First-principles data

Compound & Space group & System & Method & Remark & Electron affinity χ [eV] & measured \\
\hline
alpha-quartz germania & P3_221, trigonal & (0001) face, 11.4 Å film & DFT-PBE & - & 4.97 & - \\
GaSe (gallium(II) selenide) & - & sheet & PBE0@PBE & - & 3.02 & - \\
InGaSTe & Pmn2_1, orthorhombic & (100) face, 8.2 Å film & DFT-PBEsol & - & 4.94 & - \\
Mg2SSe & R3m, rhombohedral & (11-20) face, 6.2 Å film & DFT-PBE & - & 3.21 & - \\
GeSiO4 & Cmmm, orthorhombic & (010) face, 6.1 Å film & MS2 & - & 5.22 & - \\
beta-silicon nitride & - & (0001) face, 4.4 Å film & DFT-PBEsol & - & 4.60 & Si3N4 (amorphous): electron affinity = 2.1 eV \\
In2AlAsSb2 & Imm2 & (010) surface, 19.8 Å film & DFT-r2SCAN & - & 4.10 & - \\
ZrSiC2 & R3m, rhombohedral & (11-20) face, 9.9 Å film & optB88-vdW & - & 2.82 & - \\
Li2TiO3 (lithium metatitanate) & Immm, orthorhombic & (010) face, 5.9 Å film & DFT-PBEsol & - & 3.75 & - \\
B2NP & R3m & (11-20) surface, 7.2 Å film & DFT-PBEsol & - & 4.89 & - \\
InSb (indium(III) antimonide) & - & (110) face, 11.7 Å film & DFT (LDA) & - & 4.35 & electron affinity = 4.59 eV (single crystal, (110) face, photoelectric threshold minus gap) \\
2H-molybdenum ditelluride & P6_3/mmc, hexagonal & sheet, 2 layers & rev-vdW-DF2 & - & 4.08 & MoTe2 (P63/mmc): electron affinity = 4.14 eV (film, 5.6 nm, UPS valence edge combined with the Tauc gap) \\
SnMgO2 & P21/m & (010) surface, 7.0 Å film & HSE06@PBE & - & 2.60 & - \\
rock-salt tin monoselenide & Fm-3m, cubic & (001) face, 6.0 Å film & DFT-r2SCAN & - & 3.20 & SnSe (orthorhombic (GeS-type, Pnma)): electron affinity = 4.03 eV ((100) face, photoemission plus optical absorption) \\
Na2ZnGeO4 & C222_1, orthorhombic & (010) face, 7.7 Å film & HSE06@PBE & - & 2.28 & - \\
Ba3CaBi4S8F4 & - & sheet & DFT-r2SCAN & doubtful & 4.27 & - \\
BN (boron nitride) & P-6m2, hexagonal & sheet, 5 layers & rev-vdW-DF2 & - & 1.62 & BN (cubic, F-43m): electron affinity = -0.3 eV \\
3C-silicon carbide & - & (110) face, 9.3 Å film, hydrogen-capped & DFT-PBE & - & 3.06 & - \\
Si2CN4 & Aea2, orthorhombic & (100) face, 11.0 Å film & HSE06@PBE & - & 2.31 & - \\
Ag2CO3 & P21/m & (001) surface, 10.0 Å film & RPBE & - & 4.65 & - \\
ScIn3Te4 & - & (100) film, about 8 Å thick, with S for the outermost Te & DFT-PBE & - & 4.71 & - \\
rock-salt BaSe & Fm-3m & (110) surface, 13.9 Å film & SCAN & - & 1.97 & BaSe (cubic, Fm-3m): electron affinity = 0.95 eV (298 K) \\
Sb2Se3 (antimony triselenide) & Pnma, orthorhombic & sheet, 2 layers & HSEsol & - & 4.23 & Sb2Se3 (Pnma): electron affinity = 4.15 eV \\
tetragonal yttrium oxyfluoride & P4/nmm, tetragonal & (100) face, 7.6 Å film & DFT (LDA) & - & 1.67 & - \\